Simulation summary

| crystal | symmetry | system | experimental value | theory | result |
|---|---|---|---|---|---|
| CdS2Zn | P3m1 | - | - | DFT-PBEsol | shear modulus (Hill average) 23.18 GPa; Young's modulus (Hill average) 62.38 GPa; elastic constant C11 95.45 GPa; elastic constant C12 52.04 GPa; elastic constant C13 46.74 GPa |
| Al5CuMoW | P4/mmm | - | - | MACE-MPA-0 (machine-learned potential) | shear modulus (Hill average) 76.83 GPa; Young's modulus (Hill average) 200.7 GPa; elastic constant C11 219.5 GPa; elastic constant C12 186.3 GPa; elastic constant C13 98.88 GPa; elastic constant C33 346.3 GPa |
| CaGaHSi | P3m1 | - | - | DFT-PBEsol | shear modulus (Hill average) 45.41 GPa; Young's modulus (Hill average) 108.5 GPa; elastic constant C11 164.2 GPa; elastic constant C12 45.88 GPa; elastic constant C13 24.23 GPa; elastic constant C33 69.45 GPa |
| SrAu2Si2 | I4/mmm | - | - | PET-OMAD-S (machine-learned potential) | shear modulus (Hill average) 43.33 GPa; Young's modulus (Hill average) 112.5 GPa; elastic constant C11 149.7 GPa; elastic constant C12 45.72 GPa; elastic constant C13 73.90 GPa; elastic constant C33 156.5 GPa |
| ZrSiC2 | P63mc | - | - | PET-OMAD-S (machine-learned potential) | shear modulus (Hill average) 56.21 GPa; Young's modulus (Hill average) 151.0 GPa; elastic constant C11 260.1 GPa; elastic constant C12 99.40 GPa; elastic constant C13 103.8 GPa; elastic constant C33 312.4 GPa |
| famatinite-type InGa3P4 | I-42m | - | - | PET-OMAD-S (machine-learned potential) | shear modulus (Hill average) 38.73 GPa; Young's modulus (Hill average) 99.09 GPa; elastic constant C11 108.6 GPa; elastic constant C12 58.16 GPa; elastic constant C13 57.51 GPa; elastic constant C33 109.8 GPa |
| InGaAlN3 | P3m1 | - | - | PET-MAD-S 1.6+D3(BJ) (machine-learned potential) | shear modulus (Hill average) 87.73 GPa; Young's modulus (Hill average) 226.3 GPa; elastic constant C11 319.7 GPa; elastic constant C12 111.9 GPa; elastic constant C13 91.61 GPa; elastic constant C33 390.0 GPa |
| cassiterite (O2Sn) | - | -2% biaxial strain parallel to (001) | unstrained O2Sn (P42/mnm): Young's modulus 263 GPa (298 K), C11 261.7 GPa (single crystal), C12 177.2 GPa (single crystal), C13 155.5 GPa (single crystal); unstrained O2Sn (rutile, P42/mnm): shear modulus 101.67 GPa (298 K, Hill average from single-crystal constants, ultrasonic pulse) | DFT-PBEsol | shear modulus (Hill average) 88.81 GPa; Young's modulus (Hill average) 234.7 GPa; elastic constant C11 257.0 GPa; elastic constant C12 199.9 GPa; elastic constant C13 167.1 GPa |